## LiO (P63/mmc), started as wurtzite
PBEsol+D3(BJ) results
remark: doubtful
mean Fermi velocity: 1.847 10⁵ m/s

## MnSn6 (Cmcm), at 1 GPa
PBEsol+DMFT results
largest lasting moment of a d shell in the paramagnet: 3.463 μB
largest instantaneous moment of a d shell: 3.624 μB

## Nb3Au2 (I4/mmm), -1.5% [001] uniaxial strain
PET-OMAD-S (machine-learned potential) results
energy relative to the unstrained cell: 2.358 meV/atom
uniaxial stress, positive in tension: -2.974 GPa

## MgZnPb (P63/mmc)
HSE06 results
volume: 22.6 Å³/atom

## RbAuCl4 (rubidium tetrachloroaurate) (P21/c)
HSE06@PBE results
theoretical band gap: 2.81 eV
lab value: RbAuCl4 (layered ABX4 type, monoclinic, C2/c): optical gap 2.37 eV (powder absorption spectroscopy)

## LiRuC2O6 (R-3)
HSE06 results
elastic constant C44: 28.69 GPa
largest spin moment on one atom: 0.741 μB
Poisson's ratio (Hill average): 0.265
longitudinal speed of sound in a polycrystal: 5.958 km/s
transverse speed of sound in a polycrystal: 3.370 km/s
elastic Debye temperature: 530.6 K

## C2H9N4O4As (Cc), at 1.5 GPa
r2SCAN+D3(BJ) results
theoretical smallest direct gap: 5.341 eV

## NbW3S4Se4 (P-6m2), ε_biax = -2% in the (0001) plane
HSE06+D3(BJ) results
density of states within about 0.4 eV of the Fermi level: 0.187 states/eV per atom